DFT results

We ran PBEsol on Ga3Al2AsSb4 (Imm2) (remark: without LO-TO splitting) and found that its top optical phonon is 339 cm⁻¹. We ran PBEsol on CuAuCdGeS3Te (P1) (pressurized to 2 GPa) (remark: without LO-TO splitting) and found that its top optical phonon is 366 cm⁻¹. When Ta3VW2C3 (P3m1) is calculated with PBEsol (remark: without LO-TO splitting), the top optical phonon is 686 cm⁻¹. We ran r2SCAN on Sc3Ni2Zn (P4/mmm) (remark: without LO-TO splitting) and found that its top optical phonon is 268 cm⁻¹. We ran r2SCAN on Zr3TiV4Ge4 (I4mm) (remark: without LO-TO splitting) and found that its top optical phonon is 313 cm⁻¹. We ran PET-MAD-S 1.6 (machine-learned potential) on LaHfAs (P4/nmm) (remark: without LO-TO splitting) and found that its top optical phonon is 178 cm⁻¹. When MgSnO2 (I4mm) ((100) biaxial strain, ε∥ = +1%, ε⊥ = 0) is calculated with r2SCAN+D3(BJ) (remark: without LO-TO splitting), the top optical phonon is 581 cm⁻¹. When Ga3BAs4 (P-4m2) is calculated with r2SCAN (remark: without LO-TO splitting), the top optical phonon is 582 cm⁻¹. We ran r2SCAN on AlLa (Pm-3m) (remark: without LO-TO splitting) and found that its top optical phonon is 191 cm⁻¹. We ran r2SCAN on Cu2CdSnSTe3 (Cm) (at 0.5 GPa) (remark: without LO-TO splitting) and found that its top optical phonon is 292 cm⁻¹. When GaSbSSe3 (P1) is calculated with PET-OMAD-S (machine-learned potential) (remark: without LO-TO splitting), the top optical phonon is 339 cm⁻¹. We ran PBEsol on AgNi2In (P63/mmc) (remark: without LO-TO splitting) and found that its top optical phonon is 229 cm⁻¹. When SrAl2O4 (strontium monoaluminate) (Fd-3m) is calculated with rigid-ion Morse (force field) (remark: without LO-TO splitting), the top optical phonon is 968 cm⁻¹. We ran r2SCAN on Al6PAs3Sb2 (P-4m2) (remark: without LO-TO splitting) and found that its top optical phonon is 414 cm⁻¹. We ran HSE06 on V3AlC2 (P63/mmc) (remark: without LO-TO splitting) and found that its top optical phonon is 719 cm⁻¹. We ran r2SCAN on Sr3InO (Pm-3m) (lattice fixed to that of Ba3InO) (remark: without LO-TO splitting) and found that its top optical phonon is 185 cm⁻¹. We ran MACE-MPA-0 (machine-learned potential) on V6PtZn (Pm-3) (remark: without LO-TO splitting) and found that its top optical phonon is 194 cm⁻¹. When Mo2SSe2Te (Pm) (biaxial ε∥ = -2%, (001) plane) is calculated with HSE06+D3 (remark: without LO-TO splitting), the top optical phonon is 430 cm⁻¹. We ran PET-MAD-S 1.6 (machine-learned potential) on LaCu5F8 (I-4m2) (remark: without LO-TO splitting) and found that its top optical phonon is 556 cm⁻¹. When CsMgAgS2 (Cmme) (biaxial ε∥ = -1.5%, (010) plane) is calculated with PET-OMAD-S+D3(BJ) (machine-learned potential) (remark: without LO-TO splitting), the top optical phonon is 411 cm⁻¹. We ran r2SCAN+D3(BJ) on ZrSiO4 (zirconium(IV) silicate) (I41/amd) (biaxial ε∥ = +1.5%, (110) plane) (remark: without LO-TO splitting) and found that its top optical phonon is 998 cm⁻¹. In the lab, unstrained ZrSiO4 (zircon, tetragonal, I41/amd) shows a highest zone-centre phonon of 1008 cm⁻¹ (Raman spectroscopy). We ran optB88-vdW on Rb2LiIrI6 (P-3m1) (remark: without LO-TO splitting) and found that its top optical phonon is 262 cm⁻¹. When In3Al2AsSb4 (R3m) is calculated with PBEsol (remark: without LO-TO splitting), the top optical phonon is 345 cm⁻¹. We ran PBEsol on Mg4Zn2S4TeSe (Cm) (under +4.5% shear between [001] and [010]) (remark: without LO-TO splitting) and found that its top optical phonon is 350 cm⁻¹.